First-principles data

In the lab, unstrained GaP0.5As0.5 (alloy, F-43m) shows a band gap of 2.0 eV (300 K). At the HSE level, CuPt-ordered GaP0.5As0.5 (+1% (0001) biaxial strain, out-of-plane dimension fixed) shows a calculated E_gap of 1.75 eV. At the GGA-PBEsol level, MgAgSeSO6 (No. 8) shows a calculated E_gap of 0.00 eV. According to HISS+SOC, Ir2ZnSi (No. 123) has a calculated E_gap of 0.00 eV. According to evGW0@r2SCAN, Sr3CaSn2O8 (No. 6) has a calculated E_gap of 4.57 eV.